DFT results

At the HSE06@PBE level, Na4MgTe2Cl2 [I4/mmm, No. 139] shows a calculated smallest direct gap of 2.111 eV.
At the DFT-LDA level, YAl3B2N6 [P3m1] (on the lattice of InAl3B2N6) shows a calculated smallest direct gap of 2.677 eV.
At the HSE level, In2AlN3 [Immm, No. 71] shows a calculated smallest direct gap of 2.374 eV.
At the DFT-LDA level, MgZnO2 [R3m, No. 160] (pressurized to 8 GPa) shows a calculated smallest direct gap of 1.794 eV. In the lab, MgZnO2 (alloy, P63mc) shows a band gap of 4.5 eV (film).
At the vdW-DF-cx level, a 2D slab of WMoS2Te2 shows a calculated smallest direct gap of 1.281 eV.
At the revTPSS level, CuAu-ordered GaAlN2 [P-4m2, No. 115] (uniaxial strain ∥ [001]: -1.5%) shows a calculated smallest direct gap of 2.728 eV.
According to GGA-PBEsol, BeO [P4_2/mnm, No. 136] has a calculated smallest direct gap of 7.087 eV. When BeO (P63mc) is measured, the band gap is 10.5 eV (300 K, average over anisotropy).
According to GLLB-SC, In3GaSe4 [P3m1, No. 156] (-0.5% biaxial strain parallel to (0001)) has a calculated smallest direct gap of 0.980 eV.
At the LAK level, ZrTiO4 [P-4m2, No. 115] shows a calculated smallest direct gap of 3.052 eV. When ZrTiO4 (alloy, Pbcn) is measured, the band gap is 3.65 eV (diffuse reflectance at room temperature).
According to rev-vdW-DF2, α-BeCl2 has a calculated smallest direct gap of 6.551 eV.
At the GGA-PBE level, Ge3HfTi2O9 [Cmmm, No. 65] (pressurized to 2 GPa) shows a calculated smallest direct gap of 2.240 eV.
At the GGA-PBEsol level, Cd3Zn3S5Se [P3m1] shows a calculated smallest direct gap of 1.129 eV.
According to vdW-DF-cx, moschelite (HgI) (pressurized to 1 GPa) has a calculated smallest direct gap of 1.718 eV.
At the HSE06@PBE level, SnSiO4 [P2] (+1% biaxial strain in the (001) plane) shows a calculated smallest direct gap of 4.438 eV.
At the HSE06@PBE level, LuYAl2O6 [P4/mmm, No. 123] shows a calculated smallest direct gap of 4.995 eV.
According to HSE06@PBE, Cd2ZnSe3 [I-4m2] has a calculated smallest direct gap of 1.428 eV. In the lab, Cd2ZnSe3 (alloy, P63mc) shows a band gap of 1.99 eV (295 K, photoluminescence).
At the SCAN level, In4Al2P5Sb [Pm, No. 6] (uniaxial strain ∥ [001]: -4.5%) shows a calculated smallest direct gap of 0.745 eV.
At the SCAN level, Al6AsSb5 [Cm, No. 8] shows a calculated smallest direct gap of 1.242 eV.
According to PBEsol+D3(BJ), RbAgS [P4/nmm, No. 129] (in the unit cell of RbNaS) has a calculated smallest direct gap of 0.691 eV.
According to GLLB-SC, alpha-GeS (-1.2% biaxial strain parallel to (100)) has a calculated smallest direct gap of 1.656 eV. In experiments on unstrained GeS (Pnma), the smallest direct gap is 1.6 eV (single crystal, room-temperature absorption).
At the PBEsol+D3(BJ) level, MgZnSe2 [P3m1] shows a calculated smallest direct gap of 1.823 eV.
At the GGA-PBE level, Ba2MgF6 [P-3m1, No. 164] (in the unit cell of Pb2MgF6) shows a calculated smallest direct gap of 6.044 eV.
According to B3LYP+D3(BJ), NaNbO2S [P4/mmm, No. 123] (pressurized to 10 GPa) has a calculated smallest direct gap of 2.151 eV.
According to GGA-PBE, LaY2ScO6 [P3m1, No. 156] has a calculated smallest direct gap of 3.866 eV.
At the r²SCAN level, Ge3Si3N8 [P-6, No. 174] shows a calculated smallest direct gap of 3.667 eV.
According to r²SCANh, Ba2BiTaO6 [Pmm2, No. 25] (in the unit cell of Pb2BiTaO6) has a calculated smallest direct gap of 3.162 eV. Experiment gives Ba2BiTaO6 (R-3) a band gap of 3.2 eV (film, 40 nm, optical absorption).
According to r²SCAN, Ba3Ti2SnO9 [Cmmm] (at 5 GPa) has a calculated smallest direct gap of 2.847 eV.
According to GW (G0W0@PBE), wurtzite GaN [P63mc] (+3% biaxial strain in the (0001) plane) has a calculated smallest direct gap of 2.041 eV. When unstrained GaN (wurtzite, P63mc) is measured, the band gap is 3.5 eV (300 K).
At the GGA-PBEsol level, MgSiO3 [R3c, No. 161] (uniaxial strain ∥ [0001]: -1.5%) shows a calculated smallest direct gap of 5.308 eV. Experimentally, unstrained MgSiO3 (enstatite, Pbca) has a band gap of 8.8 eV (300 K, normal-incidence specular reflectance).
At the GLLB-SC level, NaBaTiBiO6 [F-43m, No. 216] (pressurized to 12 GPa) shows a calculated smallest direct gap of 2.833 eV.
According to GGA-PBE, tetragonal AgNbO3 (-1% biaxial strain parallel to (001)) has a calculated smallest direct gap of 0.826 eV. In experiments on unstrained AgNbO3 (Pbcm), the band gap is 2.8 eV (polycrystal, UV-vis absorption).
At the HSE level, TaNbO5 [Cmcm, No. 63] shows a calculated smallest direct gap of 2.687 eV.